According to DFT-PBEsol, Sr3HfSnO7 (I4mm) has an average volume per atom of 14.3 A^3/atom. At the PET-OMat-S (machine-learned potential) level, ordered Cd0.5Zn0.5S0.5Se0.5 (P3m1) (+2% biaxial strain in the (0001) plane, other dimensions held) shows a lowest zone-center optical phonon frequency (negative if imaginary) of 49.89 1/cm. At the DFT (LDA) level, ordered Sc0.6Ga0.4N (I4/mmm) shows an average volume per atom of 10.3 A^3/atom. According to DFT-PBEsol, Pt5Pd3Si8 (Pm) (at 4.5 GPa) has a DOS near EF (about ±0.4 eV) of 0.248 states/eV per atom. According to hybrid DFT (HSE06), cubic Rb2SnI6 (+2.4% biaxial strain in the (001) plane, other dimensions held) has a calculated electronic band gap of 1.03 eV. At the PBE+U level, NaMn3F7 (Imma) shows a largest atomic spin magnetic moment of 4.680 μB. At the HSE06@PBE level, ordered W0.5Mo0.5Se2 (P-6m2) (-1% biaxial strain in the (0001) plane) shows a calculated minimum direct band gap of 1.907 eV. Measurements on unstrained W0.5Mo0.5Se2 (alloy, P63/mmc) find a smallest direct gap of 1.56 eV (optical absorption at room temperature). At the PET-OMAD-S (machine-learned potential) level, PbSi3C2Ge2 (Amm2) (at 10 GPa) shows an average volume per atom of 15.6 A^3/atom. At the DFT-PBE level, Ti3B2Si (P63/mmc) (+1.6% biaxial strain in the (0001) plane, other dimensions held) shows an average nearest-neighbor distance of 2.319 Å, a shortest Si–X distance (X in the first shell) of 2.730 Å and a maximum first-shell bond length around silicon of 2.730 Å. At the rev-vdW-DF2 level, Ge3SO6 (P21/m) shows a formation energy per atom of -1.34 eV per atom. According to MACE-MPA-0 (machine-learned potential), WZ AlAs has an average volume per atom of 23.5 A^3/atom. As measured, AlAs (F-43m) has a volume of 22.67 Å³/atom (diffraction). At the PW91 level, CuAu-I ordered InGaAs2 (P-4m2) (remark: without LO-TO splitting) shows a highest-frequency Γ mode without LO–TO splitting of 231 1/cm. At the r2SCAN+D3(BJ) level, CdZn5S3Se3 (P3m1) shows a calculated electronic band gap of 1.64 eV. At the r2SCAN+rVV10 level, TiTaRu2 (P2/m) shows a formation energy per atom of -0.20 eV per atom. According to DFT-PBEsol, HfZr5N6 (C2/m) has a DOS near EF (about ±0.4 eV) of 0.303 states/eV per atom. According to PET-OMat-S (machine-learned potential), WMo2CrN4 (P3m1) has a formation energy per atom of -0.42 eV per atom. At the DFT-PBEsol level, InGa3Al2As6 (P3m1) shows a ρ of 4.842 g/cc, an average nearest-neighbor distance of 2.464 Å, a lattice constant a of 4.058 Å, a unit-cell edge length c of 19.90 Å and a mean As-site bond distance (CN = 4) of 2.487 Å. At the PET-OMAD-S (machine-learned potential) level, YInAlN3 (I4mm) (at 7.5 GPa) shows an average volume per atom of 11.5 A^3/atom. At the DFT-PBE level, ZrO2 (P42/nmc) (-1.5% biaxial strain in the (001) plane) (remark: without LO-TO splitting) shows a highest-frequency Γ mode without LO–TO splitting of 653 1/cm. Experimentally, unstrained ZrO2 (tetragonal, P42/nmc) has a highest zone-centre phonon of 648 cm⁻¹ (powder, Raman spectroscopy). According to revTPSS, Al3P2As (P3m1) has a harmonic mean of the directional hole effective masses of 0.328 m_e. According to DFT-PBEsol, Ni2SiO4 (Fd-3m) (spins alternating (001) planes) has a magnetic moment of 0.00 μ_B/atom. At the DFT-PBEsol level, Zn2SmNd (Fm-3m) shows a ρ of 7.501 g/cc, an average nearest-neighbor distance of 3.127 Å, a lattice constant a of 7.222 Å and a mean Zn-site bond distance (CN = 8) of 3.127 Å. According to PET-OMat-S (machine-learned potential), Ag3Cd (Pnnm) (-0.5% biaxial strain in the (100) plane) has an average volume per atom of 18.5 A^3/atom. At the DFT (LDA) level, AlB2-type CaGa2 (remark: doubtful: it relaxed to a cell whose proportions differ from the given one's by over 8%) shows a DOS near EF (about ±0.2 eV) of 0.421 states/eV per atom and a ⟨vF⟩ of 7.310 10⁵ m/s.